Crystal; Symmetry; System; experimental value; Theory; Mean atomic volume [Å3/atom]
CdI2-type HfSe2; -; -; -; r2SCAN+rVV10; 25.2
Ge2ZrTiO6; I4mm, #107; under 10 GPa; -; MACE-MPA-0 (machine-learned potential); 12.7
In3P2As; Cc, #9; -; -; PET-OMat-S+D3(BJ) (machine-learned potential); 26.5
BaReO3; P63/mmc, #194; -; -; GGA-PBE; 15.5
ZrNbO4; P-4m2; -; -; GGA-PBEsol; 10.7
SiGe; Cm, #8; -1.5% uniaxial deformation along [100]; -; GFN1-xTB (tight binding); 23.0
In2YAlN4; C2; -; -; PET-OMat-S+D3(BJ) (machine-learned potential); 14.7
SnSi4C5; R3m, #160; under biaxial strain of +3.6% in the (11-20) plane; -; PET-OMAD-S+D3(BJ) (machine-learned potential); 11.9
La2InAl2Sb; Imm2; -1% biaxial strain in the (001) plane; -; GGA-PBEsol; 25.8
ζ-Fe2N-type W2C; -; +0.8% uniaxial deformation along [001]; -; GGA-PBEsol; 12.3
AlCu; Pm-3m, #221; -; AlCu (C2/m): volume = 14.03 Å³/atom (diffraction); GGA-PBEsol; 13.0
LaSb3O9; C2221, #20; -; LaSb3O9 (P21/m): volume = 13.25 Å³/atom (293 K, diffraction); SevenNet-l3i5 (machine-learned potential); 18.4